Calculated properties

AlTi<sub>3</sub> [P6<sub>3</sub>/mmc] by PET-OMAD-S (machine-learned potential) -> average volume per atom 16.1 Å^3/atom [measured: volume 16.72 Å³/atom (300 K, diffraction)]
TiSiC<sub>2</sub> [P3m1], +2% [0001] uniaxial strain, lateral dimensions fixed by LDA -> hole effective mass m<sub>h</sub>* harmonically averaged over directions 0.327 m_0, E<sub>strained</sub> − E<sub>unstrained</sub> 2.472 meV/atom, uniaxial stress σ (positive in tension) 3.838 GPa